First-principles data

PtPdSe4 [P21/c], +3% uniaxial strain along [010]; rev-vdW-DF2; volume per atom 22.7 Å³ per atom
orthorhombic Pb5C4Ge [Imm2]; DFT-PBEsol; volume per atom 20.6 Å³ per atom
Sr2MgGe2O7 melilite, -0.5% uniaxial strain along [001]; DFT-PBEsol; volume per atom 14.7 Å³ per atom
tetragonal Ge2SiN4 [I-42d], -1.2% biaxial strain in the (001) plane; PET-OMat-S (machine-learned potential); volume per atom 10.9 Å³ per atom
orthorhombic Ag4AuCuSn2 [Amm2]; DFT-r2SCAN; volume per atom 18.2 Å³ per atom
trigonal InGa3Se3S [P3m1], at 2 GPa; PET-OMat-S+D3(BJ) (machine-learned potential); volume per atom 23.5 Å³ per atom
tetragonal NaLiI6O16 [P-4], +1.6% biaxial strain in the (100) plane; DFT-PBE (remark: doubtful: the cells may differ in a second way, such as a distortion that only some of them made, so their differences needn't come from the stated change); volume per atom 16.9 Å³ per atom
orthorhombic W3MoTe8 [Pmm2], -1.5% biaxial strain in the (010) plane; rev-vdW-DF2; volume per atom 24.9 Å³ per atom
orthorhombic Mg4SeTe3 [Pmm2]; PET-OMAD-S+D3(BJ) (machine-learned potential); volume per atom 30.2 Å³ per atom
tetragonal In8PAs7 [I-42m], at 2 GPa; MACE-MPA-0+D3(BJ) (machine-learned potential); volume per atom 27.5 Å³ per atom
In3PAs2 [Imm2]; DFT-PBE; volume per atom 28.4 Å³ per atom
alpha-W2C [P-3m1]; DFT-r2SCAN; volume per atom 12.5 Å³ per atom
cubic CaVO3; PET-OMat-S (machine-learned potential); volume per atom 11.4 Å³ per atom
stannite Cu2CdSnSe4 [I-42m]; MACE-MPA-0 (machine-learned potential); volume per atom 25.4 Å³ per atom [measured: volume = 24.26 Å³/atom (diffraction)]
tetragonal Ti5MnSb2 [I4/mcm]; DFT-PBE; volume per atom 17.7 Å³ per atom
Li2TaNbO6 [R-3], -4.5% biaxial strain in the (11-20) plane; PET-MAD-S 1.6 (machine-learned potential); volume per atom 9.9 Å³ per atom
trigonal GaAlAsSb [P3m1], +1% biaxial strain in the (0001) plane; PET-OMAD-S (machine-learned potential); volume per atom 26.0 Å³ per atom
FeB-type MnB, +1% uniaxial strain along [100]; DFT-PBE; volume per atom 8.4 Å³ per atom [measured: unstrained MnB (Pnma): volume = 8.58 Å³/atom (diffraction)]
orthorhombic HfZrTi2O8 [Amm2]; DFT-PBEsol; volume per atom 10.3 Å³ per atom
trigonal Nb2W2SSe7 [P3m1]; PBE+D3(BJ); volume per atom 20.2 Å³ per atom
trigonal Hg4S2SeTe [P3m1], P3m1 order with 40% unlike pairs; Stillinger-Weber (force field); volume per atom 27.7 Å³ per atom
corundum-type Ti2O3 [R-3c]; CHGNet 0.3.0 (machine-learned potential); volume per atom 10.6 Å³ per atom [measured: volume = 10.53 Å³/atom (diffraction)]
monoclinic HfGeSi [P2], at 8 GPa; MACE-MPA-0 (machine-learned potential); volume per atom 16.1 Å³ per atom
tetragonal ZrNbF6 [I4/mmm]; MACE-MPA-0 (machine-learned potential); volume per atom 19.2 Å³ per atom